DFT results

compound; space group; case; method; remark; result; experimental value
tetradymite-type Bi2Se2Te; -; +1.2% shear strain between [1-100] and [11-20]; GFN1-xTB (tight binding); -; lowest zone-center optical phonon frequency (negative if imaginary) 50.84 1/cm; -
CrB-type WB; -; -0.5% uniaxial strain along [001]; PET-MAD-S 1.6 (machine-learned potential); without LO-TO splitting; ω_max(Γ) 667 1/cm; -
Ba3CaS4; P4/mmm; -; r²SCAN; -; CBM effective mass 0.46 m_0; -
K2PtS2; Cmc21; at 4 GPa; AM05; -; cell volume per atom 22.6 Å³ per atom; K2PtS2 (Immm) at ambient pressure: volume = 23.82 Å³/atom (diffraction)
fluorite CdF2; Fm-3m; -; r2SCAN+D3(BJ); -; "lowest zone-center optical phonon frequency (negative if imaginary) 237.3 1/cm; direction-averaged lattice contribution to the thermal conductivity at 300 K 5.516 W m⁻¹ K⁻¹; Tr(κL)/3 at 300 K with zero isotopic mass variance 5.538 W m⁻¹ K⁻¹"; thermal conductivity = 4.4 W/(m K) (300 K, steady-state longitudinal heat flow)
IrNiIn4; P4/mmm; -; AM05; -; ΔHf -0.13 eV per atom; -
TiNiGe; P-62m; -; r²SCAN; -; DOS within ~0.2 eV of EF 0.590 states/eV per atom; -
CsH2I; Pmmn; -; HISS; -; calculated energy band gap 5.84 eV; -
TiMoGeSi3; C2; -; GGA-PBEsol; -; cell volume per atom 13.9 Å³ per atom; -
Mg2Au3Zn3; Amm2; -; r²SCAN; -; ΔHf -0.30 eV per atom; -
ordered CdSn0.5Ge0.5As2; I-4; -; GGA-PBEsol; -; "lowest zone-center optical phonon frequency (negative if imaginary) 40.51 1/cm; direction-averaged lattice contribution to the thermal conductivity at 300 K 6.562 W m⁻¹ K⁻¹; phonon thermal conductivity κph in the plane normal to c at 300 K 6.798 W m⁻¹ K⁻¹; phonon thermal conductivity along the c-axis at 300 K 6.089 W m⁻¹ K⁻¹; Tr(κL)/3 at 300 K with zero isotopic mass variance 6.641 W m⁻¹ K⁻¹"; -
In4Al2As3Sb3; P3m1; -; r²SCAN; -; "ρ 5.107 g/cc; average nearest-neighbor distance ⟨dNN⟩ 2.635 Å; a-axis lattice constant 4.389 Å; length of lattice vector c 21.50 Å; mean As-site bond distance (CN = 4) 2.649 Å"; -